- CoFe₃ (space group Cmmm, No. 65), uniaxial strain ∥ [010]: +1.5%: DFT-LDA density of states within about 0.2 eV of the Fermi level 0.830 states/eV per atom, mean Fermi velocity 3.199 10⁵ m/s, spin polarisation near the Fermi level -18.76 %, largest spin moment on one atom 2.513 μB
- PdPt (space group Fd-3m): MACE-MPA-0 (machine-learned potential) volume 15.5 Å³/atom
- 1T-SnSSe: PBE+D3(BJ) energy relative to the Cc structure -88.95 meV/atom
- Cd₂CaAs₂ (space group P3̄m1, No. 164), biaxially strained by +3% in the (0001) plane: GGA-PBE lattice constant a 4.585 Å, lattice constant c 7.081 Å, density 5.342 g/cm³, mean distance to the nearest neighbour 2.863 Å, shortest distance from Ca to its first shell of neighbours 3.127 Å, longest distance from Ca to its first shell of neighbours 3.127 Å [experiment: unstrained Cd2CaAs2 (CaAl2Si2 type, P-3m1): a = 4.391, c = 7.184 Å (X-ray diffraction), density 5.74 g/cm³ (X-ray density, X-ray diffraction)]
- calcite-type FeCO₃, constrained to the MgCO₃ lattice: GGA-PBEsol mean distance to the nearest neighbour 1.455 Å, mean distance from the Fe site to its 6 nearest neighbours 2.102 Å
- B2 OsZr: MACE-MPA-0 (machine-learned potential) shear modulus (Hill average) 102.8 GPa, Young's modulus (Hill average) 269.1 GPa, elastic constant C11 382.2 GPa, elastic constant C12 162.1 GPa, elastic constant C44 98.17 GPa, Poisson's ratio (Hill average) 0.309
- C40 TiSi₂ (space group P6₂22, No. 180): GGA-PBEsol elastic constant C33 417.9 GPa, elastic constant C44 87.83 GPa, Poisson's ratio (Hill average) 0.186, longitudinal speed of sound in a polycrystal 8.735 km/s, transverse speed of sound in a polycrystal 5.426 km/s, elastic Debye temperature 742.0 K [experiment: TiSi2 (Fddd): Poisson's ratio 0.24, longitudinal speed of sound 8.629 km/s (single crystal, Hill average of Nakamura's measured single-crystal elastic constants), transverse speed of sound 5.34 km/s (at room temperature, from the elastic constants, on a single crystal), Debye temperature 727 K (single crystal, from elastic constants, Hill average of Nakamura's measured single-crystal elastic constants)]
- VGaO₂Se₂ (space group P6̄m2, No. 187): PBE+D3(BJ) magnetic moment 0.08 μB/atom
- HfTaTiN3 (space group Imm2): SevenNet-0 (machine-learned potential) lowest optical phonon at the zone centre (negative if imaginary) -49.21 cm⁻¹
- AlB2-type YB₂: GGA-PBE density of states within about 0.2 eV of the Fermi level 0.323 states/eV per atom, mean Fermi velocity 6.043 10⁵ m/s, shear modulus (Hill average) 154.0 GPa, Young's modulus (Hill average) 352.6 GPa, elastic constant C11 366.9 GPa, elastic constant C12 49.94 GPa
- CuP₂BiSe₆ (space group P3̄1c, No. 163), uniaxial strain ∥ [112̄0]: +0.75%: PBE+D3(BJ) energy relative to the unstrained cell 0.205 meV/atom, uniaxial stress, positive in tension 0.381 GPa
- SnS (space group P6₃mc, No. 186): rev-vdW-DF2 lowest optical phonon at the zone centre (negative if imaginary) 39.17 cm⁻¹
- 4H-SiC, pressure: 10 GPa: HSE calculated smallest direct gap 4.453 eV [experiment: SiC (cubic, F-43m) at ambient pressure: smallest direct gap 6.0 eV (300 K)]
- ThIr5 (space group P6/mmm): MACE-MPA-0 (machine-learned potential) (remark: without LO-TO splitting) highest zone-center phonon 184 cm-1
- VCaAsO₆ (space group Cm, No. 8), biaxially strained by -1% in the (001) plane: r²SCAN longest distance from O to its first shell of neighbours 1.966 Å
- Ni (space group P6₃/mmc, No. 194), P63/mmc starting geometry: PET-OMat-S (machine-learned potential) energy relative to the fcc structure 13.12 meV/atom
- CrAgMgF₆ (space group P321, No. 150): PBE+U lattice constant a 9.241 Å, lattice constant c 4.682 Å
- AlNa₂BC₂ (space group P6̄m2, No. 187): GGA-PBEsol lattice constant a 3.158 Å, lattice constant c 8.667 Å, density 2.392 g/cm³, mean distance to the nearest neighbour 2.126 Å
- HfSe2 (space group P21/c), -2% biaxial strain in the (100) plane: GGA-PBE (remark: doubtful) mean electronic relative permittivity 13.78, long-wavelength refractive index (mean over directions) 3.712 [experiment: unstrained HfSe2 (P-3m1): electronic permittivity 7.25 (in the basal plane, FTIR micro-reflectance), refractive index 2.84 (at 589 nm, only one index listed)]
- rutile-type TaO₂: GGA-PBE density 9.849 g/cm³, mean distance to the nearest neighbour 2.022 Å, lattice constant a 4.997 Å, lattice constant c 2.875 Å, mean distance from the Ta site to its 6 nearest neighbours 2.065 Å [experiment: density 10 g/cm³ (tetragonal, 298 K), a = 4.71 Å (δ, tP6)]
- InLaSrO₄ (space group I4mm, No. 107): GGA-PBE volume 15.9 Å³/atom
- Mg2SeTe (space group Pmn21): SevenNet-0 (machine-learned potential) volume 30.4 Å³/atom
- MnTe (space group Cmc2₁, No. 36), uniaxial strain ∥ [010]: +0.75%: HSEsol (remark: doubtful: the step to a band edge, which was taken from another method's bands, may not hold here) calculated band gap 2.93 eV [experiment: MnTe (P63/mmc): band gap 1.3 eV (roughly, an indirect gap, at liquid-helium temperature, on a bulk sample)]
- AlRu₄NbTi₂ (space group R3̄m, No. 166), biaxially strained by +1.6% in the (112̄0) plane: PET-OMat-S (machine-learned potential) energy relative to the unstrained cell 8.515 meV/atom, mean in-plane stress, positive in tension 5.564 GPa